Calculated properties

Experiment gives Mo2N (I41/amd) a formation enthalpy of -81.89 kJ/mol (powder, 298 K, combustion calorimetry). At the optB86b-vdW level, tetragonal dimolybdenum nitride [I4₁/amd] shows a formation energy of -0.40 eV per atom.
According to hybrid DFT (HSE06), hexagonal Bi₃(TeO₆)(BO₃) [P6₃] (using the r²SCAN-relaxed structure) has a calculated least direct gap of 4.14 eV.
Experiment gives TaAl3 (I4/mmm) a = 3.851, c = 8.558 Å (D0_22). At the revTPSS level, D022 tantalum trialuminide shows a lattice constant a of 3.829 Å and a lattice constant c of 8.496 Å.
As measured, SiP (Cmc21) has a volume of 20.64 Å³/atom (293 K, diffraction). At the hybrid DFT (HSE06) level, orthorhombic SiP [Cmc21] shows a volume of 23.3 Å³ per atom.
Experiment gives MoSi2 (I4/mmm) a formation enthalpy of -131.9 kJ/mol (tetragonal). At the r2SCAN+D3 level, α-MoSi2 [I4/mmm] shows a formation energy of -0.54 eV per atom.
In the lab, ReB2 (P63/mmc) shows a shear modulus of 276 GPa (polycrystal, 300 K, resonant ultrasound spectroscopy), a Young's modulus of 712 GPa (polycrystal, nanoindentation), a Poisson's ratio of 0.21 (hexagonal ReB2 type, 295 K, resonant ultrasound spectroscopy), a C11 of 674 GPa (hexagonal ReB2 type, 295 K, resonant ultrasound spectroscopy), a C12 of 192 GPa (hexagonal ReB2 type, 295 K, resonant ultrasound spectroscopy) and a C13 of 185 GPa (295 K, resonant ultrasound spectroscopy). At the optB86b-vdW level, hexagonal rhenium diboride shows an isotropic shear modulus of 273 GPa, an isotropic Young's modulus of 648 GPa, an isotropic Poisson's ratio of 0.185, an elastic constant C11 of 642 GPa, an elastic constant C12 of 161 GPa and an elastic constant C13 of 127 GPa.
Experiment gives GaN (P63mc) a band gap of 3.45 eV (hexagonal). According to optB86b-vdW, wurtzite GaN [P63mc] has a calculated band gap of 1.81 eV.
Experiment gives CdF2 (Fm-3m) a volume of 13.03 Å³/atom (diffraction). At the hybrid DFT (HSE06) level, cubic cadmium fluoride shows a volume of 13.2 Å³ per atom.
At the DFT (LDA) level, AlB2-type lutetium diboride shows a formation energy of -0.77 eV per atom.
At the r2SCANh level, celestine (SrSO4) [Pnma] shows a calculated least direct gap of 8.05 eV.
When CaWO4 (I41/a) is measured, the bulk modulus is 77.28 GPa (tetragonal, 295 K, Hill average of measured adiabatic single-crystal elastic constants). According to DFT (PBEsol), tetragonal calcium tungstate [I4₁/a] has a bulk modulus of 82 GPa.
According to AM05, monoclinic KSi₂P₃ [C2/c] has a lattice constant a of 10.129 Å, a lattice constant b of 10.128 Å, a lattice constant c of 21.211 Å and a cell angle β of 96.85 degrees.